Computed values

- La3Tl3S3TeSe2 (Cm), shear strain of +1.8% between the [100] and [010] directions: hybrid DFT (HSE06) calculated Eg^dir 2.522 eV, energy difference ΔE with respect to the unstrained lattice 0.743 meV atom⁻¹, tangential stress 0.412 GPa
- ZrSi5N8 (R-3m), on the lattice of ZrGe5N8: DFT (PBEsol) calculated band gap Eg 1.0 eV
- ordered HgS0.75Te0.25 (P3m1): DFT (PBEsol) compression modulus 53 GPa
- Ga2Al2N3P (Pmm2): PET-OMAD-S (machine-learned potential) G_Hill 72.10 GPa, VRH-averaged elastic modulus E 185.9 GPa, Poisson's ratio (Hill) 0.289, Vickers hardness predicted by an empirical model 10.89 GPa, longitudinal sound speed in the polycrystalline material 7.493 km/s, polycrystalline transverse sound velocity 4.081 km/s
- HfRuCoGa (F-43m): PET-OMat-S (machine-learned potential) formation energy -0.5 eV per atom
- TiNbC (Cm): DFT (r2SCAN) (remark: doubtful: the cells may differ in a second way, such as a distortion that only some of them made, so their differences needn't come from the stated change) largest normal-mode wavenumber at the simulation cell's Brillouin-zone center 654.6 cm-1
- Ga5PAs4 (I-4m2): hybrid DFT (HSE06) calculated Eg^dir 1.623 eV; vs measured: Ga5PAs4 (alloy, F-43m): band gap 1.62 eV (300 K)
- InAl6P6As (R3m): DFT (PBEsol) electron band mass 0.33 m₀
- zinc-blende ZnS, uniaxial strain ∥ [110]: +2%: DFT (r2SCAN) energy difference ΔE with respect to the unstrained lattice 2.241 meV atom⁻¹, uniaxial stress (tension positive) 1.898 GPa
- VSiC2 (R3m): DFT (r2SCAN) formation energy 0.0 eV per atom
- MgPd2Ag (Fm-3m): hybrid DFT (HSE06) DOS near EF (about ±0.2 eV) 0.145 states/eV per atom
- VNb3C2N2 (P4/mmm): r²SCAN-L average volume per atom 11 Å³/atom